DFT results

## CeTeF (P63/mmc)
TM results
net magnetization: 0.33 Bohr magnetons per atom

## CuNiSbS3 (P212121), +1% biaxial strain in the (001) plane
r²SCAN results
lattice constant a: 4.949 angstrom
length of lattice vector b: 7.511 angstrom
c-axis lattice parameter: 12.23 angstrom
ρ: 4.972 g/cm3
mean distance to the closest neighbouring atom: 2.280 angstrom
min. Cu–1NN distance: 2.271 angstrom
experiment: CuNiSbS3 (P212121): a = 4.9, b = 7.422, c = 12.508 Å (X-ray diffraction, on the paper's own axes); unstrained CuNiSbS3 (lapieite, P212121): density = 4.966 g/cm³ (calculated from X-ray cell)